Calculated properties

Cs3TeF (#221) by SevenNet-0+D3(BJ) (machine-learned potential) → volume 39.3 Å³/atom
IrCo2Pt (I-4m2), (100) surface, 3.7 Å film by GGA-PBE → work function 4.69 eV
Al2YLaO6 (#155), point defect V_O^{0} (6-fold site), supercell size: 40 atoms, reference: pure elements by MACE-MPA-0+D3(BJ) (machine-learned potential) → formation energy 6.52 eV
BiSb3Se2Te4 (#1) by PBE+D3(BJ) → lattice constant a 4.220 Å, lattice constant b 7.295 Å, lattice constant c 10.13 Å
AgLaO2 (#166), point defect Ag_La^{0}, cell size N_atoms = 28 by GGA-PBE → computed widest gap near the Fermi level 1.745 eV, computed gap between filled and empty levels 0.697 eV
Al4GeO8 (C2/m), (001) surface, 22.8 Å film by GGA-PBE → electron affinity 4.63 eV
InI(010) surface (#63), 6.2 Å thick layer by PBE+SOC → electron affinity 2.70 eV
alpha-In2CdSe4, point defect Au_Cd, 1/4 substitution by GGA-PBEsol → lattice constant a 5.773 Å, lattice constant c 5.856 Å, mean distance from the doped site to its 4 nearest neighbours 2.565 Å, change in volume per atom -1.352 %
YCl3 (#12), freestanding sheet, 1L by HSE06@PBE → computed band gap 6.60 eV
Pd2SrGe2 (#139), point defect As_Ge, As doping level: 25% by DFT-LDA → density of states within about 0.4 eV of the Fermi level 0.524 states/eV per atom
Ag2ReCl6 (#148), point defect Cd_Ag, Cd doping level: 12.5% by DFT-LDA (remark: doubtful: the moment doesn't fit the electron count, so bands are partly filled on this k-mesh) → net spin moment of the cell 5.141 μB, largest spin moment on one atom 1.820 μB
ordered PbSe0.75S0.25 (#221) by WC → bulk modulus 56 GPa
ordered WS1.5Se0.5 (#31), point defect Bi_Se, 1/4 substitution by PBE+D3(BJ) (remark: doubtful: the moment doesn't fit the electron count, so bands are partly filled on this k-mesh) → net spin moment of the cell 0.733 μB, largest spin moment on one atom 0.114 μB
L12 MgAg3(111) surface, 9.6 Å thick layer by PBE+D3(BJ) (remark: doubtful: the k-mesh, or the interpolation on it, may be too coarse) → density of states within about 0.2 eV of the Fermi level 0.342 states/eV per atom
ordered Ge0.5Si2.5N4 (#6), point defect V_N^{0} (site 1 of 8), supercell size: 28 atoms, reference: pure elements by PET-OMat-S (machine-learned potential) → formation energy 4.57 eV
Pt4TiZr3Si4 (#6), point defect Ni_Pt (site 4 of 4), 1/8 substitution by GGA-PBEsol → substitution energy 0.67 eV
InTl2SbS4 (#121) by GGA-PBE → computed band gap 0.92 eV
3C-AlN by r²SCAN (remark: doubtful: it includes the strain energy of another functional's geometry) → formation energy -1.67 eV/atom; vs experimental value: AlN (P63mc): formation enthalpy -302 kJ/mol
SnAgAu2(11-20) surface (#187), 4.2 Å thick layer by PBEsol+D3(BJ) (remark: doubtful: it includes the strain energy of another functional's geometry) → surface energy 1.40 J/m2
Li3Sb(11-20) surface (#194), 6.8 Å thick layer by PET-OMat-S (machine-learned potential) → surface energy 0.55 J/m2
bct In(001) surface, 14.0 Å thick layer by PBEsol+D3(BJ)+SOC → density of states within about 0.2 eV of the Fermi level 0.502 states/eV per atom
AlIn2As3(100) surface (#119), 8.5 Å thick layer by DFT-LDA → electron affinity 4.31 eV
HgP4 (#14), point defect Se_P (next to 2 P), 1/24 substitution by PBEsol+D3(BJ) → computed widest gap near the Fermi level 0.273 eV, computed gap between filled and empty levels 0.000 eV
SnGe2 (#156), point defect H_i^{0}, cell size N_atoms = 24 by GGA-PBE (remark: doubtful) → density of states within about 0.4 eV of the Fermi level 0.143 states/eV per atom
Cd3MgSe2Te2(11-20) surface (#156), 6.8 Å thick layer by SevenNet-0 (machine-learned potential) → surface energy 0.21 J/m2
ordered Sn0.5Ge0.5 (#216) by GGA-PBE → bulk modulus 45 GPa
rock salt PbSe by GGA-PBEsol → computed band gap 0.17 eV; vs experimental value: band gap 0.26 eV (NaCl type, at L)
ordered GeS0.5Se0.5 (#26), freestanding sheet, 1L by rev-vdW-DF2 → computed smallest direct gap 1.383 eV; vs experimental value: bulk GeS0.5Se0.5 (alloy, Pnma): smallest direct gap 1.38 eV (polarised absorption and photoreflectance)
NbTiSiGe(010) surface (#8), 5.4 Å thick layer by revPBE (remark: doubtful: it includes the strain energy of another functional's geometry) → surface energy 1.24 J/m2
ZrSi2 (#70) by GGA-PBE → density of states within about 0.4 eV of the Fermi level 0.353 states/eV per atom
InS, freestanding sheet by r²SCAN → electron affinity 4.41 eV
NiPdGeSi(100) surface (#31), 10.0 Å thick layer by GGA-PBE → work function 4.59 eV